DFT results

At the rev-vdW-DF2 level, HfTiSe2Te2 (Pm) shows a V/N of 25.8 Å³ per atom.
According to DFT-PBE, neutral V_Sb in rhombohedral elemental antimony (R-3m) (simulation box of 32 atoms) has a near-Fermi-level density of states (DOS, window half-width ≈ 0.4 eV) of 0.337 states/eV per atom.
At the r2SCAN+rVV10 level, the tetragonal β-bismuth sesquioxide (001) surface (slab thickness = 11.1 Å) shows an IP of 6.83 eV.
At the DFT-r2SCAN level, I_Te in a sheet of BiSbSe2Te (substituted fraction x = 1/7) shows a WF of 4.66 eV.
At the DFT-r2SCAN level, the GaAl4P5 (100) surface (I-4) (slab thickness = 8.7 Å) shows a calculated band gap E_g of 0.94 eV.
According to MACE-MPA-0 (machine-learned potential), neutral V_Pb (next to 6 S) in Pb4S2SeTe (R3m) (32-atom supercell, referenced to the pure elements) has a ΔE_f of 1.57 eV.
At the DFT-PBEsol level, LaMnSi (P4/nmm) shows a unit cell dimension a of 3.982 Å, a c-axis lattice parameter of 7.492 Å, a ρ of 6.203 g/cm³, a mean distance to the closest neighbouring atom of 2.602 Å and a shortest interatomic contact of 2.389 Å. Measurements on LaMnSi (P4/nmm) find a = 4.181 Å.
According to DFT-PBE, neutral V_Pb in PbSnSeTe (R3m) (simulation box of 28 atoms) has an average outward relaxation of the first-neighbor shell around the defect of 0.107 Å and a maximum atomic displacement in the host lattice of 0.224 Å.
At the DFT-PBEsol level, N_O (site 2 of 3) in β-lithium orthophosphate (substituted fraction x = 1/16) shows a calculated widest gap in the density of states around E_F of 4.351 eV and a calculated HOMO-LUMO energy gap ΔE_HL of 0.529 eV. Measurements on undoped Li3PO4 (Pnma) find an optical gap of 8.16 eV (single crystal, 293 K, optical absorption edge at K = 100 cm-1).
According to DFT-PBE, neutral Si_Co in fluorite-type cobalt disilicide (Fm-3m) (supercell of 24 atoms, under silicon-rich conditions) has a ΔE_f of 0.84 eV.
According to PW91, the (0001) surface of W4Mo (R-3m) (4.6 Å film) (remark: doubtful: it includes the strain energy of another functional's geometry) has a surface energy γ of 3.42 J/m^2.
According to DFT-r2SCAN, neutral Nb_Ti in TiNbB4 (P-3m1) (simulation box of 54 atoms) has a near-Fermi-level density of states (DOS, window half-width ≈ 0.4 eV) of 0.254 states/eV per atom.